Calculated properties

Crystal	Symmetry	Case	Theory	Remark	Result	observed
cubic BaTiO3	Pm-3m, No. 221	-3% equibiaxial strain in (110)	PBEsol	-	volume 12.0 Å^3/atom	unstrained BaTiO3 (Pm-3m): volume = 12.87 Å³/atom (diffraction)
CoAgAl	I4mm, No. 107	+1.6% [001] uniaxial strain	PBE	-	calculated energy gap 0.00 eV	-
ZrTi2N3	P2/m	+1.2% uniaxial strain along [010]	PBEsol	-	unit cell dimension a 5.302 Å; cell length b 3.107 Å; c-axis lattice parameter 7.487 Å; crystal density 6.165 g/cm3; average nearest-neighbor distance 2.141 Å; shortest Ti–neighbor distance in the first coordination shell 2.100 Å	-
AuZn	P63/mmc	-	PBEsol	-	calculated energy gap 0.00 eV	AuZn (CsCl type, Pm-3m): band gap = 0 eV (a metal, no gap)
ordered W0.6Mo0.4Si2	Fmmm, No. 69	+4.5% [100] uniaxial strain	PBEsol	-	electronic DOS in a window of about ±0.4 eV centered on the Fermi energy 0.124 states/eV per atom; strain energy Es 34.77 meV per atom; uniaxial normal stress (compression negative) 17.86 GPa	-
ordered Ga0.75Al0.25As	P3m1, No. 156	-0.75% [0001] uniaxial strain	GW (G0W0 from PBE)	-	calculated energy gap 1.33 eV	Ga0.75Al0.25As (alloy, F-43m): band gap = 1.81 eV (film, 300 K, direct, reflectivity)
Ru2GeSi	P21	-1.5% uniaxial strain along [010]	r²SCAN	-	strain energy Es 1.813 meV per atom; uniaxial normal stress (compression negative) -2.897 GPa	-
ordered In0.5Ga0.5Te	P-6m2, No. 187	+1.6% equibiaxial strain in (0001)	PBE+D3(BJ)	-	strain energy Es 3.299 meV per atom; average in-plane stress (tensile positive) 1.076 GPa	-
Pb3Ti2SnO9	Pm, No. 6	-1% equibiaxial strain in (001)	PBE+U	-	calculated Eg (direct) 2.608 eV	-
Li2TaNbO6	R3, No. 146	-2% equibiaxial strain in (0001)	SevenNet-l3i5 (machine-learned potential)	-	volume 10.7 Å^3/atom	-
CaCuOS	Pmmm, No. 47	-	MACE-MPA-0 (machine-learned potential)	-	volume 16.7 Å^3/atom	-
K2BiNbO6	P4/mmm, No. 123	-	PET-OMat-S (machine-learned potential)	-	Voigt–Reuss–Hill shear modulus 85.77 GPa; VRH Young's modulus 204.3 GPa; elastic stiffness constant C11 291.7 GPa; elastic stiffness constant C12 31.35 GPa; elastic stiffness constant C13 23.43 GPa; elastic stiffness constant C33 255.1 GPa	-
WSe2	-	sheet	r²SCAN	-	electron affinity (EA) 3.69 eV	-
tetragonal PbTiO3	P4mm, No. 99	-	PBEsol	doubtful	ε(0) 77.8	static permittivity = 200 (ceramic, approximate)
Al4Te2SeS	P3m1, No. 156	+2% [1-100] uniaxial strain	PBE+D3(BJ)	-	unit cell dimension a 3.909 Å; c-axis lattice parameter 16.38 Å; crystal density 3.677 g/cm3; average nearest-neighbor distance 2.520 Å; shortest Se–neighbor distance in the first coordination shell 2.491 Å; first-shell Se bond distance (max.) 2.508 Å	-
Ba	Im-3m, No. 229	-	PBE	-	volume 63.9 Å^3/atom	volume = 63.44 Å³/atom (300 K, diffraction)
Ta2NbN3	P-62m	+1.5% shear strain between [1-100] and [11-20]	PBEsol	-	electronic DOS in a window of about ±0.2 eV centered on the Fermi energy 0.127 states/eV per atom; strain energy Es 1.251 meV per atom; shear stress 2.387 GPa	-
SnMoSe4	P2/m	-	r2SCAN+rVV10	-	volume 23.8 Å^3/atom	-
Ag5CuSn2	Immm	-	r²SCAN	-	electronic DOS in a window of about ±0.2 eV centered on the Fermi energy 0.308 states/eV per atom	-
Ag2PbO2	C2/c	-	HSE06@PBE	-	calculated energy gap 2.44 eV	-
MgPt2	Fd-3m, No. 227	with the lattice vectors of NaPt2	PBE	-	bulk modulus B0 135 GPa	-
YGaAl2N4	Cm, No. 8	-	PBEsol	-	hole conductivity effective mass (directional harmonic mean) 1.732 mₑ; Voigt–Reuss–Hill shear modulus 56.93 GPa; VRH Young's modulus 152.7 GPa; VRH Poisson's ratio 0.342; polycrystalline longitudinal elastic wave velocity vl 7.260 km s⁻¹	-
GeSe	-	sheet, with the lattice vectors of GeS	PBE	doubtful: it relaxed to a cell whose proportions differ from the given one's by over 8%	electron affinity (EA) 3.66 eV	-
CdMg5Te6	C2, No. 5	-	LDA	-	volume 25.7 Å^3/atom	-